Cs1 O8 P2 Ta1 (P2_1/m) by DD-r²SCANH with spin-orbit coupling => excess of the smallest direct bandgap over the fundamental bandgap at the DD-r2SCANH level 0.07 eV
AlOI (Pca21) by HSE06 with spin-orbit coupling => offset of the lowest direct bandgap above the fundamental bandgap (HSE06 hybrid functional with spin–orbit interaction) 0.00 eV, spin–orbit lowering of the HSE06 gap E_g 0.22 eV
Ba1 I3 Li1 (Cmcm), temperature: 300 by PET-OMat, anharmonic (SCPH) (on a structure that the potential relaxed and DFT didn't) => lowest static phonon frequency in the supercell at room temperature (SCPH, machine-learned potential) -42 cm^-1, static frequency of the softest cell-doubling mode at room temperature (SCPH, machine-learned potential) -42 cm^-1, static frequency of the lowest-lying zone-centre optic mode, provided it is polar, at room temperature by SCPH with a machine-learning interatomic potential -33 cm^-1, degree of anharmonicity σ at room temperature from SCPH with a machine-learning potential 0.52
gamma-ZrNiH3 by r2SCAN => enthalpy of formation -0.48 eV atom⁻¹
Pt1 S1 Sr1 (Pnma) by r²SCAN+rVV10 => density 7.52 g/cm³, E_hull (compound itself excluded from the hull) 308 meV per atom, E_coh 5.07 eV atom⁻¹
Dy2 S6 Sc3 (P-31c) by r2SCAN => solar absorptance of a flat surface 65 %, luminous transmittance in daylight (200 nm film) 5 %, middle principal plasma frequency normalised by the highest 1
Ba2Cu2HfSe5 (C2/m) by r²SCAN+rVV10 => mean atomic volume 24.6 Å3/atom
F1 Ga1 O1 (Pnma) by r²SCAN+D4 => total magnetic moment per atom 0.00 μB per atom
Nb1 Se2 Sn1 (P-6m2) by r2SCAN => enthalpy of formation -0.76 eV atom⁻¹
C1 Ca1 Ga1 Sc2 (P4/mmm) by r2SCAN => mean atomic volume 19.9 Å3/atom
RbFeH3 (P63/mmc) by r2SCAN => ω_p↑² − ω_p↓² (↑ majority spin, ↓ minority spin) 1.1 eV²
Au1 Cr1 S4 (P2/m) by r2SCAN => maximum local moment m_max 2.69 μB, saturation magnetization 0.00 T, ferromagnetic stabilization energy relative to the lowest competing magnetic order -24 meV per magnetic atom
Bi1 La1 O2 Te1 (I4_1/amd) by r²SCAN+rVV10 => density 8.02 g/cm³, E_hull (compound itself excluded from the hull) 21 meV per atom, E_coh 5.17 eV atom⁻¹
Pd1 Y1 (Cmcm) by r2SCAN => enthalpy of formation -0.92 eV atom⁻¹ [expt.: Pd1 Y1 (phase not stated): formation enthalpy = -190 kJ/mol, or -0.984 eV/atom (298 K, high temperature calorimetry)]
Al1 B2 Bi1 O6 (R-3c) by r2SCAN => static dielectric constant 14.2
Li5AgAs2 (P-6m2) by HSE06 => calculated band gap 0.08 eV
Al1 Si2 Sr2 (I4/mmm) by PBEsol => mean atomic volume 27.9 Å3/atom
spinel Sn2SiN4 by HSE06 => enthalpy of formation 0.01 eV atom⁻¹
Cu1 Rb1 S3 Te1 (P2_1/m) by HSE06 => calculated band gap 2.15 eV [expt.: Cu1 Rb1 S3 Te1 (P21/c): band gap = 1.95 eV]
calcium cyanate (R32) by HSE06 => total magnetic moment per atom 0.00 μB per atom
LiCu2VO4 (I-4) by r2SCAN => mean atomic volume 11.0 Å3/atom
Ag1 Al6 Ga1 (P-6m2) by phonons alone in PBEsol, at 300 K => electron MFP at room temperature 12.4 nm
B1 Pt5 Tc4 (R3m) by r2SCAN => mean atomic volume 14.0 Å3/atom
BaTh3P4 (Pm-3m) by PBEsol => total magnetic moment per atom 0.00 μB per atom
LiC2H (P21/m) by r²SCAN+rVV10 => density 1.06 g/cm³, E_hull (compound itself excluded from the hull) 512 meV per atom, E_coh 4.57 eV atom⁻¹
WMo2Te6 (R3m) by HSE06+D3 => enthalpy of formation -0.25 eV atom⁻¹
Mo2 O8 Rb1 Sb1 (C2/c) by r²SCAN+rVV10 => mean atomic volume 16.3 Å3/atom
Ba1 Si3 (P2_1/m) by r²SCAN+rVV10 => majority-minus-minority spin polarisation of the current 0.0 %, square root of the Fermi-surface average of v_F² 6.18 10⁵ m/s, minimum plasma frequency over all directions 1.66 eV, resistivity–mean free path product 32.7 10⁻¹⁶ Ω m², product of bulk resistivity and mean free path along the most favourable axis 15.2 10⁻¹⁶ Ω m², resistivity × electron MFP, worst axis 79.6 10⁻¹⁶ Ω m²
sodalite-type Na4Ga3Ge3O12Cl by r2SCAN => maximum electromechanical coupling coefficient k_t² 1.0 %, maximum longitudinal piezoelectric strain coefficient 3.9 pC/N, largest e_33 over all crystal orientations 0.21 C/m², highest e31,f of a substrate-clamped film 0.19 C/m², largest g_33 over all crystal orientations 78.4 mV m/N, maximum energy harvesting figure of merit e31,f²/ε 0.8 GPa
Al5 Fe1 Sc1 (P4/mmm) by r2SCAN => enthalpy of formation -0.37 eV atom⁻¹
MgPdAs (F-43m) by r2SCAN => enthalpy of formation -0.59 eV atom⁻¹
K2Sn3S6 (C2/m) by r²SCAN+rVV10 with independent particles and HSE06's gap, where absorption reaches 1 per μm (remark: by direct transitions alone, 0.26 eV above the indirect gap) => threshold energy hν for an absorption coefficient of 1 per micron 1.53 eV